1. c-BP, biaxially strained by +2.4% in the (001) plane, cell otherwise fixed: GW (G₀W₀@PBE) calculated VBM–CBM gap 1.71 eV; vs experiment: unstrained BP (zinc blende, F-43m): band gap 2.0 eV
2. MoWO<sub>4</sub> [P-6m2]: r2SCAN+rVV10 incompressibility 117 GPa
3. RhO<sub>2</sub> [Fm-3m]: PBEsol density 7.872 g/cc, mean distance to the closest neighbouring atom 2.099 Å, a 4.846 Å, minimum distance from Rh to any other atom 2.099 Å; vs experiment: RhO2 (tetragonal, P42/mnm): density 7.2 g/cm³ (298 K)
4. Ni2CuSn [Ama2], -1.2% biaxial strain in the (001) plane: PBE DOS within ~0.2 eV of E<sub>F</sub> 0.582 states/eV per atom
5. anatase HfO2 [I41/amd], at 9 GPa: WC calculated VBM–CBM gap 4.31 eV; vs experiment: HfO2 (phase not stated) at ambient pressure: band gap 6.0 eV
6. BaPbTi2O6 [Amm2]: PBE (remark: without LO-TO splitting) maximum zone-center phonon frequency (no LO-TO splitting) 654 cm^-1
7. Heusler GaMnCo<sub>2</sub>: PBE net magnetic moment μ 1.02 μ_B/atom; vs experiment: saturation moment per atom 1.012 μB (L21 full Heusler (Cu2MnAl type), magnetometry)
8. SrRuNO2 [P4/mmm]: PBE DOS within ~0.2 eV of E<sub>F</sub> 0.589 states/eV per atom, spin polarization P close to the Fermi level -17.96 %, maximum atom-resolved spin moment 0.441 μ_B
9. PtHfSe<sub>4</sub> [P2/m], (100)-plane biaxial strain: +1%: PBE+D3(BJ) longest Hf–neighbour distance in the first coordination sphere 2.677 Å, lattice strain perpendicular to the (100) planes -0.929 %
10. HgCd<sub>4</sub>Se<sub>5</sub> [Cm]: vdW-DF-C09 harmonic mean of the directional hole effective masses 0.090 m_0
11. BiAuAgK<sub>4</sub>Sb [Cm]: SevenNet-0 (machine-learned potential) lowest q = 0 optical phonon frequency ν<sub>opt</sub> (minus sign if imaginary) 31.31 cm^-1
12. WVN2 [P4/mmm]: AM05 (remark: doubtful: it includes the strain energy of another functional's geometry) enthalpy of formation -0.67 eV per atom
13. Sc2RuFeO6 [Pmm2]: PET-OMat-S (machine-learned potential) (remark: doubtful: it relaxed to a cell whose proportions differ from the given one's by over 8%) lowest q = 0 optical phonon frequency ν<sub>opt</sub> (minus sign if imaginary) -188.8 cm^-1
14. GaIn<sub>2</sub>Sb<sub>3</sub> [P3m1]: r2SCAN+D4 enthalpy of formation -0.20 eV per atom
15. hexagonal WC [P-6m2], +1.5% biaxial strain in the (0001) plane: r2SCAN calculated VBM–CBM gap 0.00 eV; vs experiment: unstrained WC (P-6m2): band gap 0 eV (a metal, no gap)
16. InAuMg<sub>2</sub> [Pmm2], (010)-plane biaxial strain: +1%: PBE DOS within ~0.2 eV of E<sub>F</sub> 0.336 states/eV per atom, average Fermi velocity 9.949 10⁵ m/s, mean in-plane stress σ<sub>∥</sub> (positive = tensile) 0.697 GPa